How well do first-principles methods describe clathrate-I Na4Si23?

Thermal expansion at 300 K
- calculated, r2SCAN, quasi-harmonic to first order: 8.64 10⁻⁶/K
- calculated, r²SCAN: 9 10⁻⁶/K
- expt.: 20 10⁻⁶/K (type I clathrate, 298 K)

Grüneisen parameter at 300 K
- calculated, r2SCAN, quasi-harmonic to first order: 1.17
- expt.: 2.68 (type I clathrate, 298 K)

Band gap
- calculated, r²SCAN: 0.00 eV
- calculated, HSE06: 0.00 eV
- expt.: 0 eV (type-I clathrate, metallic, no gap)

Density
- calculated, r²SCAN: 2.31 g/cm³
- expt.: 2.316 g/cm³ (type I clathrate, powder, X-ray density from lattice constant, X-ray diffraction)
- expt.: 2.27 g/cm³ (type I clathrate, powder, directly measured density)

Debye temperature
- calculated, r²SCAN: 574 K
- expt.: 371 K (clathrate type-I, calorimetric, heat capacity)
- expt.: 542 K (clathrate type-I, calorimetric, heat capacity)
- expt.: 570 K (clathrate type-I, X-ray powder diffraction)

Volume
- calculated, r²SCAN: 19.64 Å³/atom
- expt.: 19.66 Å³/atom (diffraction)